Calculated properties

crystal  symmetry  system  functional  remark  result  experiment
SbTiNbO₆  P1̄  N substitutional on O (site 4 of 6), 8.33% N  r²SCAN  doubtful  largest spin moment on one atom 0.574 μB  -
Au₃Cd₂  C2/m  (001) face, 14.2 Å film  PBEsol+D3(BJ)  -  work function 4.5 eV  -
VWS₂Se₂  -  sheet  r²SCAN  doubtful  work function 5.9 eV  -
Ca₂PbO₄  Pbam  -  r²SCAN  -  lattice constant a 5.853 Å; lattice constant b 9.790 Å; lattice constant c 3.398 Å  a = 5.832, b = 9.766, c = 3.375 Å (diffraction, on the paper's own axes)
rosiaite (PbSb₂O₆)  -  (112̄0) face, 10.8 Å film  GGA-PBEsol  -  electron affinity 4.9 eV  -
Cs2Pb2I5Br  I4/mmm  -  HSE06  doubtful: it includes the strain energy of another functional's geometry  energy of mixing from CsPbBr3 and CsPbI3 in the Pm-3m structure 3.307 meV/atom  -
GaBP₂  P3m1  (112̄0) face, 3.5 Å film  RPBE  -  theoretical smallest direct gap 1.370 eV  -
NbW  Cmme  (010) surface, 9.1 Å film  GGA-PBE  -  surface energy 2.7 J/m2  -
Bi2AlGaO6  R3  -  SevenNet-l3i5+D3(BJ) (machine-learned potential)  -  transverse speed of sound in a polycrystal 2.788 km/s; elastic Debye temperature 409.3 K  -
tetragonal PbTiO₃  P4mm  Bi substitutional on Pb, 25% Bi  GGA-PBEsol  -  theoretical widest gap near the Fermi level 2.059 eV; theoretical gap between filled and empty levels 0.000 eV  -
Ga4PNAs2  Pm  -  GGA-PBE  -  density 4.968 g/cm³; mean distance to the nearest neighbour 2.215 Å; lattice constant a 6.599 Å; lattice constant b 3.820 Å; lattice constant c 6.652 Å; β of the conventional cell 109.2 °  -
Ga2AlAs3  Pm  -  revPBE+D3(BJ)  doubtful: it includes the strain energy of another functional's geometry  formation energy -0.3 eV/atom  -
Li₃Ga₂  R3̄m  -  LDA  doubtful: it includes the strain energy of another functional's geometry  formation energy -0.4 eV/atom  -
NiSi  Pmmn  Cu substituting for Ni, 1 in 16  r²SCAN+SOC  -  density of states within about 0.4 eV of the Fermi level 0.291 states/eV per atom  -
ZrNCl  -  Br substitutional on Cl in a sheet, 1 in 8  r²SCAN  -  electron affinity 4.4 eV  -
In₃Al₃P₅As  P1  -  PET-OMAD-S (machine-learned potential)  -  volume 23 Å³/atom  -
PbSn₄Se₅  I4/mmm  Ga substitutional on Sn (site 1 of 2), 12.5% Ga  GGA-PBEsol  -  lattice constant a 4.209 Å; lattice constant c 29.67 Å; mean distance from the doped site to its 6 nearest neighbours 2.962 Å; change in volume per atom -1.583 %  -
InGa₃As₄  Cm  (010) face, 10.2 Å film  GGA-PBE  -  electron affinity 3.9 eV  -
WMoO₆  Pmc2₁  sheet, 2 layers  rev-vdW-DF2  -  mean distance to the nearest neighbour 1.787 Å; height between the outermost atoms 13.56 Å; mean spacing of the layers 7.212 Å  -
MgZnGe2O6  C2/c  -  LDA  doubtful: it includes the strain energy of another functional's geometry  energy of mixing from MgGeO3 and ZnGeO3 in the C2/c structure -0.499 meV/atom  -
Rb₂KScH₆  Fm3̄m  -  GGA-PBE  -  formation energy -0.3 eV/atom  -
antifluorite Mg₂Si  -  (110) face, 9.0 Å film  r²SCAN  -  theoretical smallest direct gap 0.871 eV  bulk Mg2Si (fluorite, Fm-3m): smallest direct gap 2.1 eV (Γ15 to Γ1 transition, from optical spectra)
Na8Se3S  Pm-3m  -  WC  -  electron effective mass 0.24 m_e  -
AgPb  Pm3̄m  (110) face, 7.8 Å film  r²SCAN  -  work function 4.1 eV  -